DFT results

[r2SCAN] δ′-niobium nitride, -1.5% uniaxial deformation along [11̄00]: volume = 10.6 Å³ per atom; vs measured: unstrained NbN (P63/mmc): volume = 10.55 Å³/atom (diffraction)
[r2SCAN] monoclinic PbSi₅ (C2/m, monoclinic): volume = 22.9 Å³ per atom
[r2SCAN] tetragonal Y₃PdLi₂ (P4/mmm, tetragonal): volume = 24.3 Å³ per atom
[r2SCAN] monoclinic Na₄PdPtSe₄ (Cm, monoclinic): volume = 22.5 Å³ per atom
[HSE06] orthorhombic MgCd₃S₃Te (Pmn2₁, orthorhombic) (remark: doubtful: two programs disagree under PBEsol): volume = 27.0 Å³ per atom
[r2SCAN] triclinic RbLi₂InBr₅Cl (P1, triclinic): volume = 32.1 Å³ per atom
[r2SCAN] tetragonal CaCuAl (P4/nmm, tetragonal): volume = 20.7 Å³ per atom
[HSE06] orthorhombic CsRb₃Co₂O₄ (Amm2, orthorhombic): volume = 24.6 Å³ per atom